| compound | space group | case | expt. | functional | remark | result |
|---|---|---|---|---|---|---|
| ZrPt6Al | P4/mmm | - | - | MACE-MPA-0 (machine-learned potential) | without LO-TO splitting | highest optical phonon frequency at Γ 241 cm-1 |
| InVO4 | Cmcm | +0.75% shear strain between [010] and [001] | - | SOGGA11-X | - | theoretical VBM–CBM gap 7.0 eV |
| C40 niobium disilicide | - | - | volume = 14.60 Å³/atom (diffraction) | PBEsol | - | atomic volume 14 A^3/atom |
| CsErTe<sub>2</sub> | R-3m, no. 166 | - | - | PBEsol | not the ground state | magnetic moment 0.7 μB per atom |
| SnZn2SiSb2P2 | P1 | - | - | PET-MAD-S 1.6 (machine-learned potential) | - | atomic volume 25 A^3/atom |
| SrCu<sub>2</sub>SiAs | I4mm, no. 107 | - | - | HSE06 | - | electronic DOS in a window of about ±0.2 eV centered on the Fermi energy 0.188 states/eV per atom |
| HfRh<sub>2</sub>Pt | P4/mmm, no. 123 | - | - | PBEsol | - | E<sub>f</sub> -0.9 eV per atom |
| TiB3N4 | Pm | - | - | GFN1-xTB (tight binding) | - | atomic volume 7 A^3/atom |
| Ga4Te3Se | P3m1 | at 1.5 GPa | - | M08-HX | - | theoretical minimum direct band gap 3.473 eV |
| LuC<sub>3</sub>O<sub>6</sub>H<sub>3</sub> | R3m, no. 160 | - | - | PBEsol | - | frequency of the lowest Γ-point optical mode (negative values denote imaginary frequencies) 141.5 cm-1; relative permittivity ε<sub>r</sub> (electronic contribution, averaged over directions) 3.236; long-wavelength refractive index n<sub>∞</sub> averaged over polarisation directions 1.799; extraordinary minus ordinary refractive index -0.008 |
| Hf3SSe5 | P3m1 | - | - | r2SCAN+rVV10 | - | incompressibility 36 GPa |
| Cd4SO3 | P-43m | - | - | PET-OMat-S (machine-learned potential) | - | atomic volume 19 A^3/atom |
| Sr<sub>2</sub>Ca<sub>2</sub>Sb<sub>2</sub>S | I4/mmm, no. 139 | - | - | GLLB-SC | - | m<sub>e</sub>* 0.32 m₀ |
| ZnCd<sub>4</sub>S<sub>2</sub>Se<sub>3</sub> | R3m, no. 160 | - | - | LDA | - | m<sub>e</sub>* 0.06 m₀ |
| LaSF | R-3m | - | LaSF (P4/nmm): optical gap = 2.8 eV (at an unstated temperature) | AM05 | - | theoretical minimum direct band gap 2.972 eV |
| HfTaTi2N4 | Cmmm | - | - | r2SCAN | - | crystal density 10.23 g/cm^3; mean nearest-neighbor separation 2.169 Å; unit-cell parameter a 6.182 Å; b 8.698 Å; length of lattice vector c 3.085 Å; mean Ta-site bond distance (CN = 6) 2.166 Å |
| Sr<sub>2</sub>IrGe | R3m, no. 160 | - | - | PBEsol | - | elastic constant C<sub>13</sub> 8.58 GPa; elastic constant C<sub>33</sub> 31.11 GPa; elastic constant C<sub>44</sub> 3.35 GPa; Drude ħω_p (rms average over x, y and z) 3.938 eV; intraband plasma frequency ω<sub>p</sub> (E ∥ ab) 4.556 eV; (ρλ)_avg over directions 16.41 10⁻¹⁶ Ω m² |
| cubic tungsten(VI) oxide | - | (111) in-plane biaxial strain of +2.4% | - | r2SCAN | without LO-TO splitting | highest optical phonon frequency at Γ 571 cm-1 |
| WTe<sub>3</sub>Se<sub>8</sub> | R-3m, no. 166 | at 1 GPa | - | rVV10 | doubtful | electronic DOS in a window of about ±0.4 eV centered on the Fermi energy 0.407 states/eV per atom |
| Ba2SrAl2MoO9 | P-3m1 | - | - | PBEsol | - | elastic constant C<sub>33</sub> 323.6 GPa; elastic constant C<sub>44</sub> 77.35 GPa; maximum zone-centre vibrational frequency of the computational cell 767.9 cm-1; mixing energy relative to Sr<sub>3</sub>Al<sub>2</sub>MoO<sub>9</sub> and Ba<sub>3</sub>Al<sub>2</sub>MoO<sub>9</sub> in the P-3m1 structure 4.926 meV atom⁻¹; Poisson's ratio (Voigt–Reuss–Hill average) 0.271; polycrystalline longitudinal sound velocity 6.703 km s⁻¹ |
| In<sub>7</sub>AlP<sub>8</sub> | F-43m, no. 216 | - | - | evGW@r2SCAN | - | theoretical minimum direct band gap 1.724 eV |
| Ba2OsO6 | P-3m1 | - | - | PBEsol | - | frequency of the lowest Γ-point optical mode (negative values denote imaginary frequencies) 92.31 cm-1; relative permittivity ε<sub>r</sub> (electronic contribution, averaged over directions) 6.324; long-wavelength refractive index n<sub>∞</sub> averaged over polarisation directions 2.515 |
| NaPdPS<sub>4</sub> | I4/mcm, no. 140 | - | - | LDA | doubtful: it includes the strain energy of another functional's geometry | E<sub>f</sub> -0.6 eV per atom |
| NiAu<sub>3</sub> | P4/mmm, no. 123 | - | - | vdW-DF-C09 | - | electronic DOS in a window of about ±0.2 eV centered on the Fermi energy 0.540 states/eV per atom |
| TaHfMoRh | P4mm | on the lattice of TaNbMoRh | - | HSEsol | - | electronic DOS in a window of about ±0.2 eV centered on the Fermi energy 0.326 states/eV per atom |
| HfAuGa | F-43m, no. 216 | - | - | PBEsol | - | E<sub>f</sub> -0.5 eV per atom |
| lanthana | R-3, no. 148 | - | La2O3 (P-3m1): refractive index = 1.89 (at 2000 nm) | HSE06+BSE | - | refractive index n at 589 nm with electron-hole interaction 2.080 |
| HfGe2 | Cmcm | - | - | HSE06 | - | electronic DOS in a window of about ±0.2 eV centered on the Fermi energy 0.279 states/eV per atom |
| Ta<sub>4</sub>GeSiN<sub>2</sub> | P-6m2, no. 187 | - | - | HSE06 | doubtful: it includes the strain energy of another functional's geometry | E<sub>f</sub> -0.6 eV per atom |
| Ba<sub>3</sub>La<sub>4</sub>O<sub>9</sub> | R3, no. 146 | - | - | DD-RSH-CAM | - | theoretical VBM–CBM gap 5.7 eV |
| Fr<sub>2</sub>AgBiBr<sub>6</sub> | Fm-3m, no. 225 | - | - | r2SCAN | - | atomic volume 37 A^3/atom |
| KScGeBr<sub>3</sub>Cl<sub>3</sub> | P1, no. 1 | - | - | PBEsol | without LO-TO splitting | highest optical phonon frequency at Γ 295 cm-1 |